Simulation summary

| Compound | Space group | Case | Functional | Remark | Result | experiment |
|---|---|---|---|---|---|---|
| MgZnPt2O6 | R3 | - | r²SCAN | - | volume 10.6 Å³ per atom | - |
| InGa3AsSb3 | Cm | at 3 GPa | TASK | - | density of states N(E) averaged over approximately E$_F$ ± 0.2 eV 0.322 states/eV per atom | - |
| GeCu | P63/mmc | - | M06-SX | - | density of states N(E) averaged over approximately E$_F$ ± 0.2 eV 0.256 states/eV per atom | - |
| K$_3$SeH | Pm-3m | - | r²SCANh | - | theoretical energy band gap 4.09 eV | - |
| In2GaAlSb4 | Amm2, no. 38 | - | PET-OMAD-S (machine-learned potential) | - | lowest optical phonon frequency at Γ (imaginary shown as negative) 36.11 cm^-1; orientation-averaged phonon thermal conductivity at 300 K 10.12 W m-1 K-1; κ$_l$,avg (300 K, no isotope scattering) 10.19 W m-1 K-1 | - |
| Pt$_2$Mo | Immm | - | HSEsol+SOC | - | density of states N(E) averaged over approximately E$_F$ ± 0.2 eV 0.475 states/eV per atom; mean carrier speed at the Fermi energy 6.297 10⁵ m/s | - |
| VNbF$_6$ | I4/mmm | +1% [110] uniaxial strain | r²SCAN | - | largest normal-mode wavenumber at the simulation cell's Brillouin-zone center 595.4 cm^-1; maximum local spin moment 2.256 Bohr magnetons; elastic strain energy 1.199 meV per atom; σ (uniaxial, tension positive) 2.325 GPa | - |
| NiWO4 | P2/c | +1.5% biaxial strain in the (010) plane | HSE | not the ground state; without LO-TO splitting | maximum zone-center phonon frequency (no LO-TO splitting) 903 cm^-1 | unstrained NiWO4 (wolframite, monoclinic, P2/c): highest zone-centre phonon = 891 cm⁻¹ (powder, Raman) |
| Cu$_2$LaCaAs$_2$ | P-3m1 | - | r²SCAN+SOC | doubtful: the average over energy may be far from the value at the Fermi level itself, and can even change the other way | density of states N(E) averaged over approximately E$_F$ ± 0.2 eV 0.310 states/eV per atom | - |
| HgZr$_2$ScN | P4/mmm | - | r²SCAN | without LO-TO splitting | maximum zone-center phonon frequency (no LO-TO splitting) 536 cm^-1 | - |
| Cd$_3$LiNaO$_4$ | Cm | - | TASK | doubtful | direction-averaged hole mass m$_h$ (harmonic mean) 1.229 m_0 | - |
| SnHgPb$_2$S$_4$ | Pmm2 | - | r²SCAN | - | volume 24.7 Å³ per atom | - |